DFT results

Q: What does r2SCAN with independent particles and HSE06's gap, where absorption reaches 1 per μm give for ZnWO4 [P2/c] (gap: HSE06, wavelength: 589, thickness: 500) (remark: by direct transitions alone, 0.14 eV above the indirect gap)?
A: The photon energy at which the absorption coefficient reaches 1 μm⁻¹ is 4.61 eV.

Q: What does r2SCAN, from the Fermi surface give for tetragonal Ta₅Si₃?
A: The mean plasma frequency is 2.50 eV.

Q: What does r2SCAN+rVV10 give for Ag₂CuAsSe₄ [I4̄, tetragonal]?
A: The E_f is -0.11 eV atom⁻¹.

Q: What does r2SCAN give for ScHfSb [P4/nmm]?
A: The spin polarization P of the electric current (P < 0 for minority spin) is 0.00 %, the smallest unscreened plasma frequency for any polarisation direction is 2.09 eV, the largest principal plasma frequency is 3.94 eV, the resistivity–MFP product is 15.9 10⁻¹⁶ Ω m², the best-axis resistivity scaling figure of merit ρ0 × λ is 12.3 10⁻¹⁶ Ω m² and the resistivity scaling figure of merit ρ0 × λ (worst axis) is 38.2 10⁻¹⁶ Ω m².

Q: What does r2SCAN+rVV10 give for CaFe2O4-type BaDy₂O₄?
A: The V/N is 15.4 Å^3/atom.

Task: estimate the r2SCAN result for Na8Si7O18 [R-3c].
Answer: bulk elastic modulus 126 GPa

Task: estimate the r2SCAN result for the (112) surface of Mn₇Pt₉ [I4/mmm, tetragonal].
Answer: E_surf 2.00 J/m²

Q: What does r2SCAN give for calcite-type FeBO₃?
A: The V/N is 8.9 Å^3/atom.
As measured, FeBO3 (R-3c) has a volume of 8.95 Å³/atom (diffraction).

Q: What does r2SCAN give for Ca₅Mo₂N₇ [P1̄, triclinic]?
A: The low-frequency dielectric constant is 13.9.

Q: What does r2SCAN give for Ca₃Al₂O₆ [R3̄, rhombohedral]?
A: The magnetic moment is 0.00 μB/atom.

Task: estimate the r2SCAN result for Nb7Mo2 [Immm].
Answer: magnetic moment 0.00 μB/atom

Task: estimate the PBEsol result for the (112̄0) surface of Cs₈NaAu₆ [R3̄, rhombohedral].
Answer: work function 1.91 eV

Task: estimate the r2SCAN, with a whole hole result for Rb2PO3 [C2/m] (element: O, hole: whole).
Answer: first inflection point of the O K-edge with a full core hole 533.7 eV, O K-edge first-peak energy with a full core hole 534.2 eV, full-core-hole (FCH) O 1s photoabsorption cross section at the lowest-energy peak 1.526 Mb and O K-edge XAS energy at maximum intensity, E_max (FCH) 534.2 eV

Task: estimate the HSEsol result for ordered Cd₀.₇₅Zn₀.₂₅Se [P4̄3m, cubic].
Answer: computed electronic band gap 1.59 eV

Task: estimate the HSE06 with independent particles result for KY₂CuS₄ [Cmcm, orthorhombic].
Answer: ion-clamped IPA dielectric constant computed on HSE06 bands 5.31 and α at 248 nm based on the HSE06 electronic structure 60.50 per μm

Task: estimate the r2SCAN result for the (112) surface of Fe₇Ni₅ [P4/mmm, tetragonal].
Answer: E_surf 2.47 J/m²

Q: What does r2SCAN give for Ca₂Rh₃Ga [R3̄m, rhombohedral]?
A: The E_f is -0.64 eV atom⁻¹.

Q: What does r2SCAN+rVV10 give for Li3H2 [R-3m]?
A: The E_f is -0.34 eV atom⁻¹.

Task: estimate the r2SCAN+U result for SrCu₃O₄ [Cmmm, orthorhombic].
Answer: V/N 13.3 Å^3/atom

Q: What does r2SCAN with independent particles and HSE06's gap, at long wavelengths give for ordered CdTe₀.₅S₀.₅ [P3m1, trigonal]?
A: The zero-frequency birefringence at the independent-particle level is 0.037 and the static refractive index in the independent-particle approximation is 2.52.

Q: What does a fit to the RPA's screening (on r2SCAN's bands) give for YGaO₃ [R3̄, rhombohedral]?
A: The range-separation parameter of the model dielectric function is 1.46 Å⁻¹.

Task: estimate the HSE06 result for In₆TeO₁₂ [R3̄, rhombohedral] (remark: or more).
Answer: minimum vertical separation between the two lowest conduction bands near the CBM (HSE06) 3 eV

Task: estimate the r2SCAN result for Ag₂SiS₃ [P2₁/c, monoclinic].
Answer: proportion of the positive part of the thermal expansion coefficient α at room temperature cancelled by phonons with Grüneisen parameter γ < 0, from the r2SCAN functional 0.00 %, r2SCAN full-QHA average linear CTE at room temperature 21.2 ×10⁻⁶ K⁻¹, largest principal thermal expansion coefficient at room temperature calculated with r2SCAN 32.2 ×10⁻⁶ K⁻¹, lowest linear thermal expansion coefficient in any direction at room temperature (r2SCAN) -1.0 ×10⁻⁶ K⁻¹ and minimum axial CTE at room temperature (r2SCAN) -1.0 ×10⁻⁶ K⁻¹

Q: What does r2SCAN+rVV10 give for the (11-1) surface of BiScO4 [P2/c]?
A: The E_surf is 1.38 J/m².

Q: What does r2SCAN give for α-Ga₄GeO₈?
A: The E_f is -2.02 eV atom⁻¹.

Q: What does r2SCAN give for the (001) surface of SrCeO₃ [Pnma, orthorhombic]?
A: The E_surf is 0.97 J/m².

Q: What does r2SCAN give for Ni2PtSi4 [R-3m]?
A: The V/N is 13.6 Å^3/atom.

Q: What does the Bethe-Salpeter equation (on r2SCAN's bands, from G0W0's gap) give for Y2GeO5 [C2/c]?
A: The computed first bright exciton energy (based on the G0W0 gap) is 6.15 eV.

Q: What does r2SCAN give for MgCo2O4 [Fd-3m]?
A: The largest eigenvalue of κ_lat (r2SCAN, phonon BTE, T = 300 K) is 63.96 W m-1 K-1.

Q: What does HSE06 give for GaAl₂P₃ [P3m1, trigonal] (temperature: 300)?
A: The HSE06 BTE lattice thermal conductivity κL in the best-conducting direction at room temperature is 60.80 W m-1 K-1, the mean lattice contribution to the thermal conductivity at room temperature with all elements monoisotopic (Boltzmann equation, HSE06) is 54.62 W m-1 K-1, the relative weight of the four-phonon channel in the scattering of phonons that carry heat, from HSE06-based Boltzmann transport at room temperature is 6.2 %, the κ-weighted median phonon MFP (HSE06, BTE, 300 K) is 265.2 nm, the lattice thermal conductivity along the a axis at room temperature from the Boltzmann transport equation with HSE06 is 60.80 W m-1 K-1 and the κph,b (300 K, HSE06 BTE) is 60.80 W m-1 K-1.

Q: What does r2SCAN give for perovskite BaSnO₃?
A: The lattice thermal conductivity along the a axis at room temperature from the Boltzmann transport equation with r2SCAN is 8.45 W m-1 K-1, the phonon thermal conductivity along b at room temperature from r²SCAN Boltzmann transport calculations is 8.45 W m-1 K-1, the lattice contribution to the c-axis thermal conductivity at room temperature from Boltzmann transport theory at the r2SCAN level is 8.45 W m-1 K-1, the MFP below which phonons contribute 50% of κ_lat at room temperature (r²SCAN, BTE) is 15.8 nm, the r2SCAN-BTE orientationally averaged lattice thermal conductivity at room temperature in the isotopically pure limit is 8.55 W m-1 K-1 and the Γ_4ph/Γ_total of heat-carrying phonons at room temperature (r2SCAN, BTE) is 11.7 %.
Experimentally, BaSnO3 (Pm-3m) has a thermal conductivity of 9.7 W/(m K) (cubic, ceramic, 298 K, about 95% dense, laser flash) and a thermal conductivity of 9.7 W/(m K) (cubic, ceramic, 298 K).

Q: What does r2SCAN give for Pd₃Se₄ [C2/m, monoclinic]?
A: The r.m.s. velocity on the Fermi surface is 3.96 10⁵ m/s, the ħω_p,a is 2.68 eV, the plasma frequency along the b axis is 2.48 eV and the plasma frequency ωp along c is 2.68 eV.